Simulation summary

- Ni3B (Cmcm), (100) slab, 5.4 Å thick layer: SevenNet-l3i5 (machine-learned potential) γ_surf 2.90 J/m²
- ScTiCo2 (P4/mmm), (110) surface, 6.3 Å film: r2SCAN (remark: doubtful) total magnetic moment per atom 0.20 Bohr magnetons per atom
- Ni5Co3Cu3 (Cm): HSE06 (remark: doubtful: it includes the strain energy of another functional's geometry) E_mix (ref. Ni5Cu6 and Ni5Co6, both C2/m) -7.224 meV/atom
- rock-salt HfN (Fm-3m): MS-B86bl volume per atom 11.5 Å³/atom; vs observed: volume 11.53 Å³/atom (diffraction)
- MgNi4Ga3 (R-3m): r2SCAN+rVV10 calculated electronic band gap 0.00 eV
- Mg3Pd4Sb (R-3m), neutral Mg vacancy (8-fold site), 32-atom cell, from the pure elements: r2SCAN formation energy 2.47 eV
- LaAu4 (I4/mmm), (001) slab, 4.8 Å thick layer: HSE06 (remark: doubtful) DOS within ~0.2 eV of EF 0.364 states/eV per atom
- SrMgPt2Sn (I-4m2), (100) surface, 4.3 Å film: TM (remark: doubtful: it includes the strain energy of another functional's geometry) γ_surf 1.16 J/m²
- In2S3 (Cmc21), free-standing 2D crystal, number of layers: 1: HSEsol calculated lowest direct band-gap energy E_dir 2.832 eV; vs observed: bulk In2S3 (β, I41/amd): smallest direct gap 2.03 eV (300 K, optical)
- Pb2Sn2SeTe3 (R-3m): PBEsol min. optical phonon freq. at Γ (imag. as negative) 34.73 cm⁻¹
- Cs2SnCl3Br (I4mm), (100) slab, 11.0 Å thick layer: PBEsol+D3 (remark: doubtful: it includes the strain energy of another functional's geometry) γ_surf 0.24 J/m²
- CaHgI2 (R-3m), (11-20) slab, 15.4 Å thick layer: r2SCAN calculated lowest direct band-gap energy E_dir 3.463 eV